Formula	Symmetry	Theory	Volume [Å³/atom]	observed
Th2Pd	I4/mcm	rev-vdW-DF2	26.2	volume = 26.48 Å³/atom (diffraction)
K2Mg2Si2O7	P-31m	r2SCAN+rVV10	11.2	-
Li5NiCuSi2	P21/m	r²SCAN	13.1	-
SrSn2As2	R-3m	vdW-DF-cx	27.3	volume = 27.27 Å³/atom (diffraction)
RuIrP	F-43m	GGA-PBEsol	13.9	-
TaFe2	I4/mmm	r²SCAN	13.6	-
KBiF6	P4_2/mcm	r²SCAN	17.6	KBiF6 (P-4c2): volume = 17.33 Å³/atom (diffraction)
ordered Rb0.5KLi0.5SO4	P-3m1	r²SCAN	14.1	-
cubic vacancy-ordered double perovskite Rb2TeI6	-	r2SCAN+rVV10	43.1	-
InGaSe3	Cc	r²SCAN	27.8	-
HgNbO3	P2_1/c	r²SCAN	15.3	-
Tl2Te3	Immm	r²SCAN	35.3	Tl2Te3 (Cc): volume = 32.91 Å³/atom (diffraction)
Ca3Zr2TiO9	P2_1/c	r²SCAN	12.3	-
NaBC4O8	Cmcm	r²SCAN	11.6	volume = 11.74 Å³/atom (295 K, diffraction)
HgZnGeSe4	I-4	r2SCAN+rVV10	25.1	-
skippenite (Bi2TeSe2)	R-3m	r2SCAN+rVV10	30.9	volume = 29.43 Å³/atom (diffraction)
Bi2MgI2	R-3m	r2SCAN+rVV10	37.1	-
ordered Sr0.5Ca0.5H	R-3m	r²SCAN	20.8	-
BaCuGeF	P4/nmm	GGA-PBEsol	20.3	-
LiMgAgSn	F-43m	GGA-PBEsol	18.4	-
Li2Y3O5	C2/m	GGA-PBEsol	12.4	-
SrB2	P6/mmm	r²SCAN	14.0	-
Sr6PdPt	R-3	r²SCAN	43.1	-
WO3	P4/nmm	r²SCAN	13.9	volume = 13.83 Å³/atom (diffraction)